{"compound": "LiLaB2O5", "space_group": "C2, #5", "method": "r2SCAN meta-GGA", "V/N [A^3/atom]": 11.2}
{"compound": "YRhTl5", "space_group": "P4/mmm, #123", "method": "r2SCAN meta-GGA", "V/N [A^3/atom]": 24.8}
{"compound": "Na4SrSeI4", "space_group": "I4/mmm, #139", "method": "r2SCAN meta-GGA", "V/N [A^3/atom]": 32.9}
{"compound": "RbPaSe3", "space_group": "Pnma, #62", "method": "r2SCAN+rVV10", "V/N [A^3/atom]": 32.2}
{"compound": "Li5CCl", "space_group": "P4/mmm, #123", "method": "r2SCAN+rVV10", "V/N [A^3/atom]": 12.8}
{"compound": "CsCuZn2Se3", "space_group": "Ama2, #40", "method": "r2SCAN+rVV10", "V/N [A^3/atom]": 24.3}
{"compound": "YbPd2Al3", "space_group": "P6/mmm, #191", "method": "DFT (PBE)", "V/N [A^3/atom]": 18.0, "experiment": "volume = 17.47 Å³/atom (300 K, diffraction)"}
{"compound": "Be3B14", "space_group": "P1", "method": "r2SCANh", "V/N [A^3/atom]": 7.1}
{"compound": "Cs3NiO4", "space_group": "P21/m, #11", "method": "r2SCAN meta-GGA", "V/N [A^3/atom]": 23.1}
{"compound": "KVO3", "space_group": "C2/m", "system": "no spin", "method": "r2SCAN meta-GGA", "V/N [A^3/atom]": 15.8, "experiment": "KVO3 (Pbcm): volume = 15.87 Å³/atom (diffraction)"}
{"compound": "Sm4Tl3Si2", "space_group": "Cmmm", "method": "DFT (PBEsol)", "V/N [A^3/atom]": 24.8}
{"compound": "LiFeAs", "space_group": "P-62m, #189", "method": "r2SCAN meta-GGA", "V/N [A^3/atom]": 15.2, "experiment": "LiFeAs (P4/nmm): volume = 14.94 Å³/atom (100 K, diffraction)"}
{"compound": "HfPdSi", "space_group": "Pnma, #62", "method": "DFT (PBE)", "V/N [A^3/atom]": 16.3, "experiment": "volume = 16.05 Å³/atom (diffraction)"}
{"compound": "Rb5In4I9", "space_group": "P4, #75", "method": "r2SCAN meta-GGA", "V/N [A^3/atom]": 53.7}
{"compound": "Sr2IrNbO6", "space_group": "R32, #155", "method": "r2SCAN meta-GGA", "V/N [A^3/atom]": 12.7}
{"compound": "Ti3W15In2", "space_group": "P4/mmm, #123", "system": "no spin", "method": "r2SCAN meta-GGA", "V/N [A^3/atom]": 16.5}